DFT results

With DFT (r2SCAN), we obtain for rhombohedral ordered In₀.₂Al₀.₈P in R3m (at a pressure of 3 GPa) a calculated lowest direct bandgap of 2.552 eV.
As measured, ZnGa2Se4 (defective stannite, I-42m) has a band gap of 2.44 eV (single crystal, 0 K, temperature-dependent optical absorption). With GW (G0W0 from r2SCAN), we obtain for tetragonal zinc selenogallate in P4̄2m a calculated lowest direct bandgap of 2.489 eV.
With B3LYP, we obtain for tetragonal Ca₄AsSeSCl in I4̄m2 (under uniaxial strain of +1% in the [100] direction, other dimensions fixed) a calculated lowest direct bandgap of 2.682 eV.
Calculations on tetragonal Rb₄OBr₂ in I4/mmm with hybrid DFT (HSE06) yield a calculated lowest direct bandgap of 1.733 eV.
With MN15-L, we obtain for tetragonal Li₂TlAlSe₄ in I4̄ a calculated lowest direct bandgap of 2.153 eV.
With hybrid DFT (HSE06), we obtain for hexagonal SiGe₅ in P6₃mc a calculated lowest direct bandgap of 0.590 eV and a mh* (harmonic average over directions) of 0.112 m_0.
Calculations on RbKPdBr4 in Pmmm (+1.12% shear strain between [001] and [100]) with hybrid DFT (HSE06) yield a calculated lowest direct bandgap of 2.637 eV.
With hybrid DFT (HSE06), we obtain for monoclinic ordered CdGeP₁.₅Sb₀.₅ in C2 a calculated lowest direct bandgap of 1.031 eV and a mh* (harmonic average over directions) of 0.155 m_0.
With M06-HF, we obtain for In7AlP8 in F-43m a calculated lowest direct bandgap of 6.013 eV.
Calculations on trigonal ZrSn₂S₃Se₃ in P3m1 with r2SCAN+SOC yield a calculated lowest direct bandgap of 1.184 eV.
Calculations on RbCdYF6 in P312 with DFT-PBEsol yield a calculated lowest direct bandgap of 5.147 eV.
Calculations on tetragonal Ac₂SeSBr₂ in P4̄m2 with HSE12 yield a calculated lowest direct bandgap of 4.439 eV.